NaCl-type YbAs: theory against experiment

C11
- calculated, vdW-DF2: 116 GPa
- calculated, AM05: 162 GPa
- calculated, revTPSS: 166 GPa
- calculated, OFR2: 167 GPa
- calculated, LDA: 185 GPa
- calculated, rVV10: 146 GPa
- calculated, PBEsol: 167 GPa
- calculated, BLYP: 118 GPa
- calculated, PBE: 143 GPa
- calculated, PBE+D3: 169 GPa
- calculated, revPBE+D3: 179 GPa
- calculated, rev-vdW-DF2: 157 GPa
- calculated, BEEF-vdW: 128 GPa
- calculated, vdW-DF3-opt2: 160 GPa
- lab: 250.5 GPa (NaCl structure, single crystal, Brillouin scattering)

Volume
- calculated, r2SCAN: 24.09 Å³/atom
- calculated, HSE06: 24.31 Å³/atom
- calculated, revTPSS: 23.43 Å³/atom
- calculated, PBE0: 25.37 Å³/atom
- calculated, vdW-DF2: 26.81 Å³/atom
- calculated, optB86b-vdW: 23.73 Å³/atom
- calculated, HSEsol: 23.5 Å³/atom
- calculated, PBEsol: 23.1 Å³/atom
- calculated, PBE: 24.46 Å³/atom
- calculated, LDA: 22.22 Å³/atom
- calculated, r2SCAN+rVV10: 23.71 Å³/atom
- calculated, vdW-DF3-opt2: 23.75 Å³/atom
- calculated, OFR2: 23.3 Å³/atom
- calculated, BLYP: 26 Å³/atom
- lab: 23.12 Å³/atom (diffraction)

Density
- calculated, PBEsol: 9.17 g/cm³
- calculated, r2SCAN: 8.54 g/cm³
- calculated, r2SCAN+rVV10: 8.68 g/cm³
- lab: 8520 kg/m³, or 8.52 g/cm³ (NaCl structure, single crystal, X-ray lattice constants)